Calculated properties

Crystal, Symmetry, Functional, Volume [Å³ per atom], observed
HfO₂, "Pbca, #61", r2SCAN, 11.5, volume 11.04 Å³/atom (diffraction)
TaTiRu₂, "P4/mmm, #123", PBEsol, 14.8, -
β-MoTe₂, -, PBE+D3(BJ), 24.2, MoTe2 (P63/mmc): volume 24.96 Å³/atom (diffraction)
zinc-blende SiGe, -, PBE, 22.1, -
beta-Sn₃N₄, "P6₃/m, #176", PBE+D3(BJ), 17.2, -
TlInBi₂, "Pmma, #51", SevenNet-0 (machine-learned potential), 32.1, -
Zr₂TaC₃, "P3̄m1, #164", r2SCAN, 12.4, -
YTaS₆, "Pm, #6", r2SCAN+D3(BJ), 20.6, -
M-carbon (C), "C2/m, #12", GFN1-xTB (tight binding), 5.8, C (Fd-3m): volume 5.67 Å³/atom (diffraction)
Li4BaN2, I41/amd, PBEsol, 14.7, -
ZnAs, "Pbca, #61", PBE, 20.1, "volume 19.46 Å³/atom (100 K, diffraction)"
face-centered cubic Pd, -, CHGNet 0.3.0 (machine-learned potential), 15.4, volume 14.75 Å³/atom (diffraction)
HfNbW₄Zr₂Si₈, "Pm, #6", PBEsol, 15.3, -
zinc-blende GaP, F-43m, PBE, 20.8, volume 20.24 Å³/atom (diffraction)
Cs2ClBr, R-3m, PET-OMAD-S (machine-learned potential), 43.6, -
lautite (CuAsS), "Pnma, #62", PBE, 19.9, "volume 19.35 Å³/atom (298 K, diffraction)"